DFT results

formula  symmetry  system  theory  remark  result  experimental value
Ga$_5$Co$_2$Nd  Immm, orthorhombic  -  r²SCAN  -  bulk modulus 101 GPa  -
P4O3S6  P21/m  (22-1) surface  r2SCAN+D4  -  surface energy 0.13 J/m²  -
LiSbSe$_2$  R-3m, rhombohedral  -  AFQMC on cohesion (against r2SCAN)  -  correction by AFQMC to the cohesive energy 0.13 eV per atom  -
Pd$_2$La$_2$O$_5$  P4$_2$/m, tetragonal  carriers: holes  HSE06  -  hole mass in HSE06, in the lightest direction 2.91 mₑ; hole mass in HSE06, in the heaviest direction 14.43 mₑ; assured density-of-states mass of the holes in HSE06 4.04 mₑ; complexity factor of the holes in HSE06 1.2; assured complexity factor of the holes in HSE06 1.1; least vertical distance from the holes' band to the next, near its edge, in HSE06 0.09 eV  -
AgPt$_2$  P-3m1, trigonal  -  r²SCAN  -  volume 15.8 Å³ per atom  -
CrLi$_2$F$_6$  P2$_1$/c, monoclinic  -  r2SCAN+U  -  shear modulus 32 GPa; Young's modulus 82 GPa  -
Li2CaI4  C2/m  -  HSE06  -  theoretical band gap 5.01 eV  -
omeiite (OsAs$_2$)  -  -  HSE06  -  theoretical band gap 1.29 eV  optical gap 0.9 eV (at 300 K, by optical reflection, on a polycrystal)
Fe$_{13}$Mn$_3$  Amm2, orthorhombic  -  r²SCAN  -  shear modulus 64 GPa; Young's modulus 165 GPa  -
zinc blende aluminum phosphide  F-43m, cubic  -  r2SCAN+rVV10  -  bulk modulus 92 GPa  bulk modulus 95 GPa
cubic zirconia  Fm-3m, cubic  -  HSE06  -  theoretical least direct gap 5.38 eV  ZrO2 (monoclinic, P21/c): smallest direct gap 5.3 eV (electron energy loss spectroscopy)
Y13Co2  P-1  -  r²SCAN  -  volume 30.6 Å³ per atom  -
Cu$_2$KSb$_2$  C2/m, monoclinic  -  r²SCAN  -  formation energy -0.23 eV per atom  -
ZrFe5Si3  P21/m  -  r²SCAN  -  magnetic moment 0.45 μB per atom  -
Ni$_5$GeO$_{10}$B$_2$  Pmc2$_1$, orthorhombic  -  r2SCAN+U  the magnetic order is undecided  largest atomic moment 1.68 μB; magnetisation 0.14 T; lead of parallel spins over the best other order -22 meV per magnetic atom  -
Bi$_2$Ge$_3$Se$_6$  R3m, rhombohedral  -  vdW-DF-cx  -  formation energy -0.27 eV per atom  -
chalcopyrite magnesium germanium arsenide  -  -  r²SCAN  -  shear modulus 29 GPa; Young's modulus 75.6 GPa  -
ZnNd$_4$S$_3$  I4/mmm, tetragonal  (0 0 1) surface  r²SCAN  -  surface energy 0.74 J/m²  -
C$_4$H$_4$N$_8$  P2$_1$/c, monoclinic  -  r²SCAN  -  electronic permittivity by r2SCAN 2.83  -
Na2HgGeSe4  I-42m  -  r²SCAN  -  density 5.35 g/cm³; energy above competing phases 26 meV/atom; cohesive energy 2.79 eV/atom  -
AlY$_3$N$_2$  P6$_3$/mmc, hexagonal  -  derived from r2SCAN and from the RPA on formation and cohesion (on r2SCAN's orbitals)  -  disagreement between the RPA's formation energy and the functional's 0.008 eV per atom  -
chalcopyrite-type LiPN$_2$  -  -  HSE06  -  theoretical least direct gap 6.02 eV  -
TiCoBi  F-43m  (100) surface, no spin  r²SCAN  -  surface energy 1.67 J/m²  -
CoFe$_6$  R-3m, rhombohedral  (21-37) surface  r²SCAN  -  surface energy 2.70 J/m²  -